First-principles data

Q: What does DFT-HSE06 give for hexagonal Li<sub>3</sub>P (+1% (11-20) biaxial strain)?
A: The calculated energy band gap is 1.30 eV.

Q: What does PET-OMat-S (machine-learned potential) give for LaAlGe (P4/nmm, No. 129)?
A: The formation energy per atom is -0.50 eV per atom.

Q: What does rev-vdW-DF2 give for rock-salt NbC (Fm-3m)?
A: The formation energy per atom is -0.63 eV per atom.
Experimentally, it has a formation enthalpy of -33.7 kcal/mol (cubic face-centered).

Q: What does DFT-PBEsol give for rock-salt LaTe (-3% (111) biaxial strain)?
A: The average DOS within approximately ±0.2 eV of the Fermi level is 0.636 states/eV per atom, the ⟨v<sub>F</sub>⟩ is 6.678 10⁵ m/s, the direction-averaged ω<sub>p</sub> is 4.984 eV, the ħω_p,ab is 4.969 eV, the Drude ħω_p (c-axis component) is 5.014 eV and the (ρλ)_avg over directions is 14.33 10⁻¹⁶ Ω m².

Q: What does DFT-PBEsol give for layered LiCoO2 ((10-10) plane strained biaxially by -3%)?
A: The lattice parameter a is 2.828 Å, the c-axis lattice parameter is 13.40 Å, the volumetric mass density is 5.378 g/cm^3, the average nearest-neighbour interatomic distance is 1.920 Å, the shortest center-to-vertex distance in the Co coordination polyhedron is 1.888 Å and the longest Co bond length in the first coordination shell is 1.911 Å.
When unstrained LiCoO2 (R-3m) is measured, a = 2.815, c = 14.05 Å and the density is 5.1 g/cm³.

Task: estimate the DFT-PBEsol result for rock-salt ScN (Fm-3m, No. 225) (1.5 GPa).
Answer: bulk modulus B<sub>0</sub> 220 GPa
Experimentally, ScN (Fm-3m) has a bulk modulus of 221 GPa (powder, synchrotron XRD in a diamond anvil cell to 53.9 GPa).

Q: What does DFT (LDA) give for rock-salt BaO (Fm-3m, No. 225) (3 GPa)?
A: The bulk modulus B<sub>0</sub> is 100 GPa.
In the lab, BaO (Fm-3m) at ambient pressure shows a bulk modulus of 72 GPa (adiabatic).

Task: estimate the MACE-MPA-0 (machine-learned potential) result for Sr<sub>2</sub>GaTaO<sub>6</sub> (I4/m, No. 87).
Answer: average volume per atom 12.7 A^3/atom
In experiments on it, the volume is 12.27 Å³/atom (298 K, diffraction).